Simulation summary

the sodium copper sulfide Na2Cu4S3 (C2/m) was studied in DFT-r2SCAN, where its atomic volume equals 16 A^3/atom. When Na2Cu4S3 (C2/m) is measured, the volume is 16.50 Å³/atom (diffraction).
Within DFT-r2SCAN, brannerite-type V2ZnO6 is found to have an atomic volume of 11 A^3/atom. In the lab, V2ZnO6 (C2) shows a volume of 11.07 Å³/atom (diffraction).
the sodium titanium fluoride Na2TiF6 (P-31m) was studied in DFT-r2SCAN, where its atomic volume equals 13 A^3/atom. In the lab, Na2TiF6 (P-3m1) shows a volume of 13.93 Å³/atom (diffraction).
Within DFT-r2SCAN, Li3ZnGaS4 (Pc) is found to have an atomic volume of 18 A^3/atom.
Within DFT-r2SCAN, the Mn-Al compound MnAl6 (Cmcm) (nonmagnetic calculation) is found to have an atomic volume of 15 A^3/atom.
PbGe3O6 (P-3) was studied in HSE06+D3, where its atomic volume equals 14 A^3/atom.
the yttrium scandium oxide Y3ScO6 (R-3) was studied in DFT-r2SCAN, where its atomic volume equals 14 A^3/atom.
PtInCl7 (C222) was studied in r2SCAN+rVV10, where its atomic volume equals 29 A^3/atom.
the La-Pt compound La2Pt (Pnma) (nonmagnetic calculation) was studied in DFT-r2SCAN, where its atomic volume equals 35 A^3/atom.
Within DFT-PBEsol, SrBe2Si2O7 (Pmn21) is found to have an atomic volume of 11 A^3/atom.
Within DFT-r2SCAN, CdK2GeO4 (I-4) is found to have an atomic volume of 17 A^3/atom.
Within DFT-r2SCAN, the titanium cadmium nitride Ti4Cd5N3 (R3m) is found to have an atomic volume of 15 A^3/atom.
Within DFT-r2SCAN, rhombohedral YOF is found to have an atomic volume of 13 A^3/atom. Experiment gives it a volume of 13.10 Å³/atom (diffraction).
the calcium aluminum tantalum oxide Ca2AlTaO6 (R-3) was studied in DFT-r2SCAN, where its atomic volume equals 11 A^3/atom.
Within DFT-r2SCAN, orthorhombic CrB is found to have an atomic volume of 8 A^3/atom. Measurements on it find a volume of 8.55 Å³/atom (diffraction).
Within DFT-r2SCAN, NpGeAs (P21/m) is found to have an atomic volume of 23 A^3/atom.
Within r2SCAN+rVV10, the barium gold germanide BaAuGe3 (I4mm) is found to have an atomic volume of 22 A^3/atom.
Within DFT-r2SCAN, the Rh-Cu compound Rh5Cu3 (R-3m) is found to have an atomic volume of 13 A^3/atom.
the actinium platinum phosphide AcPtP (I41md) was studied in DFT-r2SCAN, where its atomic volume equals 23 A^3/atom.
Within DFT-PBEsol, Ba2PdH2 (I4/mmm) is found to have an atomic volume of 22 A^3/atom.
the Ba-Pt-Cd compound BaPtCd2 (Cmcm) was studied in DFT-PBE, where its atomic volume equals 27 A^3/atom.
the calcium palladium antimonide Ca5Pd2Sb (I4/mcm) was studied in DFT-r2SCAN, where its atomic volume equals 28 A^3/atom.
Sr2BiCoO6 (P21/c) was studied in r2SCAN+U, where its atomic volume equals 13 A^3/atom.
Within r2SCAN+rVV10, Pd8AuBi (P4/m) is found to have an atomic volume of 16 A^3/atom.